Calculated properties

Pb₂ZrRuO₆ in C2/m; LDA (VWN); electronic DOS in a window of about ±0.2 eV centered on the Fermi energy: 0.343 states/eV per atom; spin polarization near the Fermi level: -71.67 %; largest atomic spin magnetic moment: 1.195 μ_B
KSbO₂S in P4mm, +2.25% shear strain between [001] and [110]; PBE (remark: doubtful); electronic DOS in a window of about ±0.2 eV centered on the Fermi energy: 0.299 states/eV per atom
CSi₃ in C2/m; PBEsol; electronic DOS in a window of about ±0.2 eV centered on the Fermi energy: 0.128 states/eV per atom
WTi₄C₅ in R3̄m; r2SCAN+rVV10; electronic DOS in a window of about ±0.2 eV centered on the Fermi energy: 0.212 states/eV per atom
VW in Cmmm; LDA; electronic DOS in a window of about ±0.2 eV centered on the Fermi energy: 0.805 states/eV per atom; mean Fermi speed: 5.501 10⁵ m/s
WPtNi in Imm2, +2.4% shear strain between [001] and [100]; PBE; electronic DOS in a window of about ±0.2 eV centered on the Fermi energy: 0.582 states/eV per atom; mean Fermi speed: 4.581 10⁵ m/s
TiTaC₂ in Pmmn, +0.8% uniaxial strain along [100]; LDA; electronic DOS in a window of about ±0.2 eV centered on the Fermi energy: 0.306 states/eV per atom
2H-silver; SCC-DFTB (tight binding); electronic DOS in a window of about ±0.2 eV centered on the Fermi energy: 0.355 states/eV per atom; mean Fermi speed: 11.11 10⁵ m/s
Lu₂Pd₂Sn in P4/mbm; PBEsol; electronic DOS in a window of about ±0.2 eV centered on the Fermi energy: 0.509 states/eV per atom
1T-palladium diselenide; rev-vdW-DF2; electronic DOS in a window of about ±0.2 eV centered on the Fermi energy: 0.422 states/eV per atom; mean Fermi speed: 5.662 10⁵ m/s; direction-averaged Drude plasma frequency: 5.049 eV; free-carrier plasma energy in the ab plane: 5.231 eV; ħω_p,c: 4.663 eV; ⟨ρλ⟩ (orientational average): 13.63 10⁻¹⁶ Ω m²
In3BP4 in R3m; PBEsol (remark: doubtful); electronic DOS in a window of about ±0.2 eV centered on the Fermi energy: 0.029 states/eV per atom
bcc niobium, -1% biaxial strain in the (001) plane; r2SCAN; electronic DOS in a window of about ±0.2 eV centered on the Fermi energy: 1.439 states/eV per atom; mean Fermi speed: 5.876 10⁵ m/s; energy relative to the unstrained structure: 2.652 meV per atom; avg. in-plane stress (+ = tension): -2.394 GPa
HfZrN2 in R-3m, -0.75% biaxial strain in the (0001) plane; r2SCAN; electronic DOS in a window of about ±0.2 eV centered on the Fermi energy: 0.294 states/eV per atom; mean Fermi speed: 8.730 10⁵ m/s
NaTiSSe in Pmm2; RPBE; electronic DOS in a window of about ±0.2 eV centered on the Fermi energy: 0.552 states/eV per atom; spin polarization near the Fermi level: 94.20 %; largest atomic spin magnetic moment: 0.835 μ_B
TiTaSiGe in Pmm2, -1% uniaxial strain along [010]; r2SCAN; electronic DOS in a window of about ±0.2 eV centered on the Fermi energy: 0.459 states/eV per atom; energy relative to the unstrained structure: 0.373 meV per atom; uniaxial tensile stress (negative in compression): -0.868 GPa
Cu in Fm-3m; r2SCAN; electronic DOS in a window of about ±0.2 eV centered on the Fermi energy: 0.285 states/eV per atom; mean Fermi speed: 11.40 10⁵ m/s; VRH shear modulus G: 58.07 GPa; Hill-averaged Young's modulus: 155.8 GPa; C11: 202.6 GPa; C12: 144.8 GPa [experiment: shear modulus 48.3 GPa (293 K, 99.9% purity), Young's modulus 125 GPa (annealed), C11 168.4 GPa (single crystal, 300 K), C12 121 GPa (fcc, single crystal)]
NiAs-type IrSn; rSCAN; electronic DOS in a window of about ±0.2 eV centered on the Fermi energy: 0.379 states/eV per atom; mean Fermi speed: 8.073 10⁵ m/s
Co2Cu in P4/mmm; revPBE; electronic DOS in a window of about ±0.2 eV centered on the Fermi energy: 1.419 states/eV per atom; mean Fermi speed: 2.408 10⁵ m/s; spin polarization near the Fermi level: -79.61 %; largest atomic spin magnetic moment: 1.790 μ_B
ReMnAl₂Pb₂ in P4̄m2; PBEsol; electronic DOS in a window of about ±0.2 eV centered on the Fermi energy: 0.374 states/eV per atom; spin polarization near the Fermi level: -32.56 %; largest atomic spin magnetic moment: 2.792 μ_B
TiNbAl₄ in Amm2; PBEsol; electronic DOS in a window of about ±0.2 eV centered on the Fermi energy: 0.416 states/eV per atom
TiBiFe₂O₆ in R3, +2% biaxial strain in the (0001) plane; PBEsol (remark: doubtful: the average over energy may be far from the value at the Fermi level itself, and can even change the other way); electronic DOS in a window of about ±0.2 eV centered on the Fermi energy: 0.769 states/eV per atom
Fe3CoNi2 in C2/m, +2% uniaxial strain along [001]; r2SCAN; electronic DOS in a window of about ±0.2 eV centered on the Fermi energy: 0.829 states/eV per atom; spin polarization near the Fermi level: -67.40 %; largest atomic spin magnetic moment: 2.922 μ_B
PrZn5 in P6/mmm; PBE (remark: doubtful); electronic DOS in a window of about ±0.2 eV centered on the Fermi energy: 1.186 states/eV per atom
TiWO₅ in Amm2, +3% uniaxial strain along [001]; PBE; electronic DOS in a window of about ±0.2 eV centered on the Fermi energy: 0.079 states/eV per atom; energy relative to the unstrained structure: 6.590 meV per atom; uniaxial tensile stress (negative in compression): 5.031 GPa
LaTiO₂Se in P4/mmm, on the lattice of LaTiO2S; PW91+U; electronic DOS in a window of about ±0.2 eV centered on the Fermi energy: 0.354 states/eV per atom
delafossite cuprous chromite, at 6 GPa; PBE; electronic DOS in a window of about ±0.2 eV centered on the Fermi energy: 0.602 states/eV per atom; mean Fermi speed: 3.000 10⁵ m/s; spin polarization near the Fermi level: 53.02 %
TiReB in Fmmm; WC; electronic DOS in a window of about ±0.2 eV centered on the Fermi energy: 0.409 states/eV per atom
Rh₂NiCu in Cm, -0.75% uniaxial strain along [100]; LDA; electronic DOS in a window of about ±0.2 eV centered on the Fermi energy: 1.441 states/eV per atom; mean Fermi speed: 2.041 10⁵ m/s; energy relative to the unstrained structure: 0.382 meV per atom; uniaxial tensile stress (negative in compression): -1.452 GPa
layered lithium nickel oxide in R3̄m; PBEsol; electronic DOS in a window of about ±0.2 eV centered on the Fermi energy: 0.611 states/eV per atom; mean Fermi speed: 1.595 10⁵ m/s; spin polarization near the Fermi level: 99.95 %; largest atomic spin magnetic moment: 0.766 μ_B
AgCu₂Sn in F4̄3m; PBE; electronic DOS in a window of about ±0.2 eV centered on the Fermi energy: 0.233 states/eV per atom; mean Fermi speed: 11.35 10⁵ m/s
Hf₃Ag₃Sn₂ in P4mm; PBE; electronic DOS in a window of about ±0.2 eV centered on the Fermi energy: 0.314 states/eV per atom
PtReSe₄ in P3m1, at 4.5 GPa; LDA; electronic DOS in a window of about ±0.2 eV centered on the Fermi energy: 0.643 states/eV per atom; spin polarization near the Fermi level: 59.12 %; largest atomic spin magnetic moment: 0.701 μ_B